First-principles data

Cs₃BiAs₆Se₁₂ in P-3, No. 147
functional: LDA
calculated min. direct gap: 1.582 eV

matlockite-type BaFBr
functional: r2SCAN+D4
calculated min. direct gap: 5.331 eV
observed: band gap = 8.3 eV (excitation spectrum threshold)

BaZnO₂ in P3₁21, No. 152, +1% uniaxial strain along [0001]
functional: GLLB-SC
calculated min. direct gap: 4.747 eV

NiZnC4N4 in P42/mcm, at 6 GPa
functional: ωB97X
calculated min. direct gap: 10.11 eV

MgBe₂Zn₂S₅ in R3m, No. 160, -2% biaxial strain in the (10-10) plane
functional: HSE06
calculated min. direct gap: 4.086 eV
ΔE vs. the undeformed cell: 7.723 meV/atom
average in-plane stress (σxx + σyy)/2 (tensile > 0): -3.266 GPa

antipolar orthorhombic ZrO₂, -1.6% biaxial strain in the (001) plane
functional: evGW0@PBEsol
calculated min. direct gap: 5.710 eV
observed: unstrained ZrO2 (monoclinic, P21/c): smallest direct gap = 5.3 eV (electron energy loss spectroscopy)

CsGeO₆Br in P312, No. 149, on the lattice of CsGeO6I
functional: LC-ωPBE
calculated min. direct gap: 8.660 eV

Ga₂P₂SnO₈ in P-3, No. 147, on the lattice of In2P2SnO8
functional: HSE06
calculated min. direct gap: 5.095 eV

KSbN2 in Fd-3m
functional: r2SCAN0
calculated min. direct gap: 2.464 eV
median photon energy of the optical transitions: 8.195 eV

LaAlS₃ in R-3c, No. 167
functional: PBEsol
calculated min. direct gap: 1.315 eV

Ba₂ScBiPb₂O₉ in Cmmm, No. 65
functional: HSE06
calculated min. direct gap: 2.132 eV
median photon energy of the optical transitions: 6.636 eV

InGaAlSb₃ in Cm, No. 8, +1.5% uniaxial strain along [001]
functional: TPSSh
calculated min. direct gap: 0.859 eV

C₁₈H₁₆O₂ in P2₁/c, No. 14
functional: SCC-DFTB+LJ (tight binding)
calculated min. direct gap: 3.126 eV

SnPb2STe2 in P-3m1
functional: HSE06
calculated min. direct gap: 0.704 eV

C₂₆H₁₂S₈ in P-1, No. 2, at 1 GPa
functional: HSE06+D3(BJ)
calculated min. direct gap: 1.917 eV

MgSnCl₆ in P312, No. 149
functional: PBEsol
calculated min. direct gap: 1.789 eV

AgAlSe₂O₈ in C2/m, No. 12, at 2 GPa
functional: sX-LDA
calculated min. direct gap: 4.687 eV

NaGeSb in P63mc
functional: HSE06
calculated min. direct gap: 0.871 eV

Li₂Ti₇Nb₆O₃₀ in P3, No. 143, -1.5% uniaxial strain along [1-100]
functional: LAK
calculated min. direct gap: 3.081 eV

C₆Al₂Cl₁₀N₂S₄ in P-1, No. 2, at 0.5 GPa
functional: DD-RSH-CAM
calculated min. direct gap: 2.354 eV

KNaTlPO₄ in I-4, No. 82
functional: DSH
calculated min. direct gap: 6.538 eV

ordered SnSe₀.₅Te₀.₅ in Cm, No. 8, +1% uniaxial strain along [100], other dimensions held
functional: B3LYP
calculated min. direct gap: 1.606 eV

BaNbSbO₆ in P312, No. 149
functional: DD-RSH-CAM
calculated min. direct gap: 5.576 eV
median photon energy of the optical transitions: 11.75 eV

La2Sn2O7 in Fd-3m, -1% uniaxial strain along [001]
functional: r2SCAN
calculated min. direct gap: 3.494 eV
observed: unstrained La2Sn2O7 (pyrochlore, Fd-3m): band gap = 4.3 eV

CaPb₂O₅ in C2/c, No. 15
functional: r2SCAN
calculated min. direct gap: 0.830 eV

Na₂CN₂ in C2/m, No. 12, -1% biaxial strain in the (001) plane
functional: SCAN0
remark: doubtful: the differences between the cells may be largely numerical noise or rounding
calculated min. direct gap: 5.321 eV

ordered Mg₀.₅Cd₀.₂₅Zn₀.₂₅Te in Cm, No. 8, -0.5% uniaxial strain along [001]
functional: evGW0@r2SCAN
calculated min. direct gap: 2.787 eV

Hf₄SnS₇Se₃ in P3m1, No. 156, +1.6% uniaxial strain along [11-20]
functional: HSE06+D3
calculated min. direct gap: 2.098 eV
ΔE vs. the undeformed cell: 2.305 meV/atom
uniaxial stress σ (positive in tension): 2.002 GPa

ordered Na₀.₅Li₀.₅BC in P-6m2, No. 187, +3% uniaxial strain along [0001]
functional: HSE06@PBE
calculated min. direct gap: 1.684 eV

Mg₃Hg₃Se₄Te₂ in P3m1, No. 156
functional: HSE06
calculated min. direct gap: 0.462 eV
harmonic mean of the directional hole effective masses: 0.208 m_e

ordered TlAlSe₁.₅Te₀.₅ in Pm, No. 6
functional: HSE06+D3(BJ)
calculated min. direct gap: 1.244 eV

GeAt2 in P63mc, on the lattice of SnAt2
functional: GAM
calculated min. direct gap: 1.509 eV